Computed values

| Formula | Symmetry | Case | experiment | Theory | Result |
|---|---|---|---|---|---|
| ZrIn | Pm-3m | - | - | vdW-DF-cx | computed electronic band gap 0.0 eV |
| SnZrPb2O6 | P4mm, No. 99 | - | - | LDA | computed electronic band gap 2.3 eV |
| Nb8AsP7 | C2, No. 5 | +0.5% strain applied along the [100] axis | - | PBE | length of lattice vector a 4.782 Å; b lattice parameter 11.43 Å; cell parameter along the c axis 9.508 Å; density ρ 6.613 g/cm3; mean nearest-neighbour distance 2.539 Å; distance from arsenic to the closest atom in its first coordination shell 2.582 Å |
| TiMoS5 | Pm | - | - | MS2 | near-Fermi-level density of states (DOS, window half-width ≈ 0.2 eV) 0.545 states/eV per atom |
| WCoS2Br2 | - | 2D form | - | PBE | near-Fermi-level density of states (DOS, window half-width ≈ 0.2 eV) 0.630 states/eV per atom; spin polarization P close to the Fermi level 34.48 %; largest single-site spin moment (m_max) 0.548 Bohr magnetons |
| Ni3Co | I4/mmm, No. 139 | +2% strain applied along the [001] axis | unstrained Ni3Co (alloy, Fm-3m): ordered moment = 1.9 μB (for Co, neutron diffuse scattering) | PBEsol | near-Fermi-level density of states (DOS, window half-width ≈ 0.2 eV) 1.262 states/eV per atom; mean magnitude of the group velocity on the Fermi surface 2.639 10⁵ m/s; spin polarization P close to the Fermi level -73.92 %; largest single-site spin moment (m_max) 1.734 Bohr magnetons; energy relative to the unstrained structure 2.370 meV/atom; stress along the uniaxial loading direction (positive for tension) 4.022 GPa |
| hcp aluminum | P6_3/mmc, No. 194 | biaxial ε∥ = -2.4%, (0001) plane | unstrained Al (Fm-3m): volume = 16.41 Å³/atom (diffraction) | PBE | cell volume per atom 16 Å3/atom |
| SnZnSc2O6 | P-6m2, No. 187 | - | - | GW (G0W0@PBE) | computed Eg (direct) 2.004 eV |
| Ti2PbBaO6 | Amm2, No. 38 | biaxial ε∥ = +1.5%, (001) plane | - | PBEsol | cell volume per atom 13 Å3/atom |
| indium monotelluride-I | - | - | formation enthalpy = -17.2 kcal/mol, or -0.373 eV/atom (298 K) | WC | ΔEf -0.3 eV per atom |
| Ni6CSi2 | P-62m, No. 189 | - | - | rSCAN | near-Fermi-level density of states (DOS, window half-width ≈ 0.2 eV) 0.273 states/eV per atom |
| elpasolite (dipotassium sodium hexafluoroaluminate) | - | biaxial ε∥ = +1.5%, (111) plane | - | PBEsol | average electron effective mass 0.54 m_0 |